Simulation summary

Task: estimate the DFT (PBE) result for monoclinic Sc$_{2}$Ta$_{2}$Al$_{3}$GaSi$_{4}$ [#5].
Answer: theoretical band gap 0.00 eV

When NaNO2 (Imm2) is measured, the volume is 13.00 Å³/atom (30 K, diffraction).
Task: estimate the DFT (PBEsol) result for ferroelectric sodium nitrite.
Answer: cell volume per atom 13.3 Å^3/atom

Q: What does DFT (PBE) give for a (100)-oriented monoclinic PtNiGeSi surface [#4] (9.7 Å slab)?
A: The WF is 4.66 eV.

Task: estimate the DFT (PBEsol) result for orthorhombic Ta$_{3}$Nb$_{2}$Si$_{5}$ [#71].
Answer: density of states within about 0.4 eV of the Fermi energy 0.617 states/eV per atom

Q: What does GFN1-xTB (tight binding) give for cubic Si$_{5}$Ge$_{3}$ [#215]?
A: The cell volume per atom is 22.8 Å^3/atom.

Q: What does DFT (PBE) give for a (001)-oriented tetragonal Sr$_{2}$FeO$_{4}$ surface [#139] (6.2 Å slab)?
A: The specific surface energy is 0.52 J m-2.

Q: What does DFT (PBE) give for a (110)-oriented tetragonal PbSn$_{4}$SeTe$_{4}$ surface [#107] (12.8 Å slab)?
A: The theoretical band gap is 0.52 eV.

Q: What does DFT (r2SCAN) give for a (010)-oriented orthorhombic GaAl$_{2}$P$_{3}$ surface [#44] (17.4 Å slab)?
A: The ionization potential is 5.82 eV.